BiAl4Sb3 (R3m), temperature: 300 by DFT-r2SCAN → lattice thermal conductivity κL in the c direction at 300 K from the phonon BTE with the r2SCAN functional 17.82 W/mK
Cd2Mg8SeS9 (P3m1), temperature: 300 by DFT-r2SCAN → lattice thermal conductivity κL in the c direction at 300 K from the phonon BTE with the r2SCAN functional 2.89 W/mK
kesterite-type ZnCu2SiTe4, temperature: 300 by DFT-r2SCAN → lattice thermal conductivity κL in the c direction at 300 K from the phonon BTE with the r2SCAN functional 7.83 W/mK
Rb2CuNbTe4 (Fddd), temperature: 300 by r²SCAN+rVV10 → lattice thermal conductivity κL in the c direction at 300 K from the phonon BTE with the r2SCAN functional 0.27 W/mK
α-sodium aluminate (R-3m), temperature: 300 by DFT-r2SCAN → lattice thermal conductivity κL in the c direction at 300 K from the phonon BTE with the r2SCAN functional 13.27 W/mK
ordered WTe0.5Se1.5 (P3m1), temperature: 300 by r²SCAN+rVV10 → lattice thermal conductivity κL in the c direction at 300 K from the phonon BTE with the r2SCAN functional 1.75 W/mK
SrLaAlSiO6 (F-43m), temperature: 300 by DFT-r2SCAN → lattice thermal conductivity κL in the c direction at 300 K from the phonon BTE with the r2SCAN functional 13.16 W/mK
AlZnAsSe (P3m1), temperature: 300 by r²SCAN+rVV10 → lattice thermal conductivity κL in the c direction at 300 K from the phonon BTE with the r2SCAN functional 9.98 W/mK
Mg2ZnO3 (Immm), temperature: 300 by DFT-r2SCAN → lattice thermal conductivity κL in the c direction at 300 K from the phonon BTE with the r2SCAN functional 16.36 W/mK
ordered Ga0.75Al1.25O3 (Cm), temperature: 300 by DFT-r2SCAN → lattice thermal conductivity κL in the c direction at 300 K from the phonon BTE with the r2SCAN functional 15.71 W/mK
MgZrB2O6 (R-3), temperature: 300 by DFT-r2SCAN → lattice thermal conductivity κL in the c direction at 300 K from the phonon BTE with the r2SCAN functional 7.89 W/mK, phonon thermal conductivity divided by linear expansion coefficient at 300 K from r2SCAN 1.44 MW/m
CuLuTe2 (P3m1), temperature: 300 by DFT-r2SCAN → lattice thermal conductivity κL in the c direction at 300 K from the phonon BTE with the r2SCAN functional 2.79 W/mK
YGeAsO6 (P312), temperature: 300 by DFT-r2SCAN → lattice thermal conductivity κL in the c direction at 300 K from the phonon BTE with the r2SCAN functional 11.53 W/mK
PtZnAg2O4 (P-31m), temperature: 300, grain: 50 by DFT-r2SCAN → lattice thermal conductivity κL in the c direction at 300 K from the phonon BTE with the r2SCAN functional 10.28 W/mK, fraction of bulk lattice thermal conductivity retained at a grain size of 50 nm at 300 K (r2SCAN) 45 %
magnesium arsenide (I41/acd), temperature: 300 by r²SCAN+rVV10 → lattice thermal conductivity κL in the c direction at 300 K from the phonon BTE with the r2SCAN functional 2.80 W/mK
BiCs2Sb (P21/c), temperature: 300 by r²SCAN+rVV10 → lattice thermal conductivity κL in the c direction at 300 K from the phonon BTE with the r2SCAN functional 0.27 W/mK
Al4Bi2O9 (Pbam), temperature: 300 by DFT-r2SCAN → lattice thermal conductivity κL in the c direction at 300 K from the phonon BTE with the r2SCAN functional 10.07 W/mK
calcium oxide, temperature: 300, grain: 20 by DFT-r2SCAN → lattice thermal conductivity κL in the c direction at 300 K from the phonon BTE with the r2SCAN functional 28.21 W/mK [experiment: thermal conductivity = 13.9 W/(m K) (ceramic, pore-free)]
Be2ZnO3 (Imm2), temperature: 300 by DFT-r2SCAN → lattice thermal conductivity κL in the c direction at 300 K from the phonon BTE with the r2SCAN functional 37.60 W/mK
MgGeTeO6 (P42nm), temperature: 300, grain: 20 by DFT-r2SCAN → lattice thermal conductivity κL in the c direction at 300 K from the phonon BTE with the r2SCAN functional 26.16 W/mK
2H-MoS2 (P63/mmc), temperature: 300 by r²SCAN+D4 → lattice thermal conductivity κL in the c direction at 300 K from the phonon BTE with the r2SCAN functional 3.84 W/mK [experiment: thermal conductivity = 4.75 W/(m K) (along c, 295 K, time-domain thermoreflectance)]
Lu2SeS2 (Immm), temperature: 300 by r²SCAN+rVV10 → lattice thermal conductivity κL in the c direction at 300 K from the phonon BTE with the r2SCAN functional 4.83 W/mK
Te5S (C2), temperature: 300 by r²SCAN+rVV10 → lattice thermal conductivity κL in the c direction at 300 K from the phonon BTE with the r2SCAN functional 2.01 W/mK
Nd4TlRb3Te8 (R-3m), temperature: 300 by r²SCAN+rVV10 → lattice thermal conductivity κL in the c direction at 300 K from the phonon BTE with the r2SCAN functional 0.90 W/mK